Compound  Symmetry  Case  measured  Method  Remark  Result
europium cadmium phosphide (EuCd2P2)  P-3m1  -  saturation moment per atom = 1.38 μB (trigonal CaAl2Si2-type, 1.8 K, magnetometry)  AM05  -  magnetization M 1.40 μ_B/atom
orthorhombic Ag2O4S  Fddd  -  formation enthalpy = -716 kJ/mol (298.15 K, evaluated thermochemical table)  r²SCAN  -  heat of formation -0.99 eV atom⁻¹
uranium silicide (USi3)  Pm-3m  -  formation enthalpy = -130.6 kJ/mol (298 K)  PBE+D3  -  heat of formation -0.46 eV atom⁻¹
barium vanadium oxide (BaV6O11)  P6_3/mmc  -  -  r2SCAN+D4  -  isotropic shear modulus 96.1 GPa; isotropic Young's modulus 249 GPa; aggregate Poisson's ratio 0.298; stiffness matrix element C11 356 GPa; stiffness matrix element C12 174 GPa; stiffness matrix element C13 127 GPa
Hf-Sn compound Hf5Sn3  P6_3/mcm  -  volume = 22.19 Å³/atom (diffraction)  r2SCAN0  -  volume 21.7 Å3/atom
Pb4(BO3)2(SO4)  P21/c  on the r2SCAN structure  band gap = 4.03 eV (monoclinic)  TASK  -  calculated minimum direct energy gap 4.81 eV
alpha-Bi2Te3  -  r2SCAN+rVV10 optimized structure  smallest direct gap = 0.18 eV  HSE06  -  calculated minimum direct energy gap 0.86 eV
jalpaite Ag3CuS2  -  -  -  r2SCAN+rVV10  -  heat of formation -0.12 eV atom⁻¹
Lu5Sn3  P63/mcm  -  -  PBE+D3  -  volume 25.6 Å3/atom
Cs4GeP4Se12  Pca2_1  -  a = 14.327, b = 7.62, c = 24.63 Å (293 K, diffraction, on the paper's own axes)  BEEF-vdW  -  length of lattice vector a 15.118 Å; b 7.931 Å; lattice parameter c 25.534 Å
Be2SiO4  R-3  -  shear modulus = 98.9 GPa (phenacite, single crystal, 298 K, isotropic average), C11 = 341.9 GPa (phenacite, single crystal, 298 K), C12 = 148 GPa (phenacite, single crystal, 298 K), C13 = 136 GPa (phenacite, single crystal, 298 K)  BLYP  -  isotropic shear modulus 98.7 GPa; isotropic Young's modulus 248 GPa; aggregate Poisson's ratio 0.257; stiffness matrix element C11 306 GPa; stiffness matrix element C12 122 GPa; stiffness matrix element C13 79.0 GPa
zinc-blende BeSe  F-43m  -  -  HSE06  -  heat of formation -0.94 eV atom⁻¹
C15 GdRh2  -  -  saturation moment per atom = 2.343 μB (magnetisation in fields up to 50 kOe)  vdW-DF-cx  -  magnetization M 2.33 μ_B/atom
cyanospinel C4HgK2N4  -  -  -  PBEsol  -  isotropic shear modulus 3.32 GPa; isotropic Young's modulus 9.32 GPa; aggregate Poisson's ratio 0.403; stiffness matrix element C11 22.0 GPa; stiffness matrix element C12 13.1 GPa; stiffness matrix element C13 13.1 GPa
cesium manganese bromide (CsMnBr3)  P6_3/mmc  -  a = 7.618, c = 6.519 Å (diffraction)  AM05  -  length of lattice vector a 7.743 Å; lattice parameter c 6.422 Å
rutile O2Sn  P4_2/mnm  at the r2SCAN geometry  band gap = 3.6 eV (bulk)  G₀W₀@HSE06  -  calculated minimum direct energy gap 3.82 eV
spinel Ag2O4W  -  -  Ag2O4W (phase not stated): formation enthalpy = -221.2 kcal/mol, or -1.37 eV/atom (298 K)  PBEsol  -  heat of formation -1.21 eV atom⁻¹
W5Si3-type Cr5Si3  -  -  formation enthalpy = -270 kJ/mol  r2SCAN+D3  -  heat of formation -0.24 eV atom⁻¹
bismuth titanium oxide (Bi12TiO20)  I23  -  -  LAK  -  heat of formation -1.50 eV atom⁻¹
zinc-blende BP  F-43m  -  static permittivity = 11  BLYP  -  total (electronic + ionic) dielectric constant 8.9
colquiriite-type AlF6LiSr  -  -  optical gap = 10.4 eV (optical absorption edge)  rVV10  -  calculated energy band gap 7.06 eV
zinc-blende CdTe  F-43m  -  zone-centre TO phonon = 141.1 cm⁻¹  BEEF-vdW  -  TO phonon frequency at Γ 127 cm-1
NaCl-type IRb  -  -  a = 7.32 Å (rocksalt)  PBEsol  -  length of lattice vector a 7.297 Å
orthorhombic PdSe2  Pbca  -  highest zone-centre phonon = 271.5 cm⁻¹ (orthorhombic puckered pentagonal layered, 300 K, Raman)  PBEsol, harmonic, on the crystal relaxed again in that  relaxed again into space group Pa-3, with a volume 11% smaller than its ground state's; without LO-TO splitting  maximum zone-center phonon frequency (no LO-TO splitting) 197 cm-1
gillespite I (BaFeO10Si4)  -  -  -  vdW-DF3-opt2  -  m_spin(Fe) 3.31 μ_B
3R-CuFeO2  -  -  volume = 11.41 Å³/atom (diffraction)  PBE+U  -  volume 11.9 Å3/atom
filled skutterudite CeFe4P12  Im-3  -  -  r2SCANh  -  stiffness matrix element C33 376 GPa; stiffness matrix element C44 144 GPa; stiffness matrix element C66 144 GPa
Cs2Sb  Pnma  -  volume = 46.27 Å³/atom (diffraction)  r2SCAN+D4  -  volume 48.7 Å3/atom
bcc Nb  -  -  shear modulus = 38.2 GPa (polycrystal, 293 K, compact niobium), Young's modulus = 103 GPa (wire), Poisson's ratio = 0.38 (annealed), C11 = 252.7 GPa (bcc, single crystal), C12 = 135 GPa (single crystal, 300 K)  revPBE  -  isotropic shear modulus 27.5 GPa; isotropic Young's modulus 78.2 GPa; aggregate Poisson's ratio 0.422; stiffness matrix element C11 238 GPa; stiffness matrix element C12 130 GPa; stiffness matrix element C13 130 GPa
Cs2HgCl4  Pnma  -  -  HSEsol  -  calculated energy band gap 4.36 eV
cesium bismuth telluride (CsBi4Te6)  C2/m  -  -  revPBE+D3  -  heat of formation -0.35 eV atom⁻¹
α-AlBO4Pb  -  -  volume = 11.33 Å³/atom (diffraction)  HSEsol  -  volume 11.3 Å3/atom